Calculated properties

monoclinic aluminium niobate (space group C2/m), -4.5% (001) biaxial strain, out-of-plane dimension fixed
functional: PBE
lowest zone-center optical phonon frequency (negative if imaginary): 133.1 1/cm

manganese ditelluride (space group Pa3̄)
functional: PET-OMat-S (machine-learned potential)
isotropic aggregate V_P: 4.045 km/s
v_t (polycrystal): 2.518 km/s
Debye temperature (elastic): 297.4 K

ordered AlAs₀.₅Sb₀.₅ (space group R3m)
functional: PBE+D3(BJ)
cell volume per atom: 25.9 Å³ per atom

Mo2Zr2TiN5 (space group R-3m)
functional: MACE-MPA-0 (machine-learned potential)
cell volume per atom: 11.1 Å³ per atom

beta-K₂Hg₃Ge₂S₈, +1.5% uniaxial strain parallel to [100]
functional: PBEsol
lattice parameter along the a axis: 9.761 Å
b-axis lattice constant: 8.267 Å
c lattice constant: 9.649 Å
density ρ: 4.627 g cm⁻³
average nearest-neighbour interatomic distance: 2.387 Å
minimum distance from S to its nearest neighbors: 2.181 Å
experimental value: K2Hg3Ge2S8 (C2): a = 9.595, b = 8.361, c = 9.664 Å (single crystal, 293 K, single-crystal X-ray diffraction, on the paper's own axes); unstrained K2Hg3Ge2S8 (α, orthorhombic, Aea2): density 4.674 g/cm³ (from X-ray cell)

ordered Ga₀.₅Sc₀.₅N (space group C2/m)
functional: PBEsol
⟨d⟩ from the Ga site to its 6 NNs: 2.161 Å

HfPtSi (space group Pnma)
functional: PBE
cell volume per atom: 16.3 Å³ per atom
experimental value: volume 15.91 Å³/atom (diffraction)

RuFeTe₂Se₂ (space group P2/m), +1.5% (100) biaxial strain, out-of-plane dimension fixed
functional: r²SCAN
remark: doubtful; without LO-TO splitting
highest optical phonon frequency at Γ: 280 1/cm

Ti₅Ga₄ (space group P6₃/mcm)
functional: PBEsol
electronic DOS in a window of about ±0.4 eV centered on the Fermi energy: 1.057 states/eV per atom

vanadium dioxide (space group P2₁/c)
functional: PBEsol
net magnetic moment μ: 0.33 μ_B/atom

Na₂CrFeF₆ (space group C2/m)
functional: r²SCAN
remark: doubtful: it includes the strain energy of another functional's geometry
enthalpy of formation: -2.67 eV per atom

NbSSe (space group R3m)
functional: PBE+D3(BJ)
cell volume per atom: 19.6 Å³ per atom

alpha-tin (space group Fd3̄m)
functional: r²SCAN
cell volume per atom: 35.4 Å³ per atom
experimental value: volume 34.19 Å³/atom (diffraction)

Mg₂Zn₂S₃Se (space group Amm2), -2% (100) biaxial strain
functional: PW91
electron effective mass: 0.20 m0

PbSrSn₂O₆ (space group Fm3̄m)
functional: PBE
density ρ: 7.485 g cm⁻³
average nearest-neighbour interatomic distance: 2.228 Å
lattice parameter along the a axis: 8.230 Å
shortest Pb nearest-neighbor distance: 2.910 Å

AlB₆N₇ (space group Fmm2), at p = 1 GPa
functional: GFN1-xTB (tight binding)
electron effective mass: 0.82 m0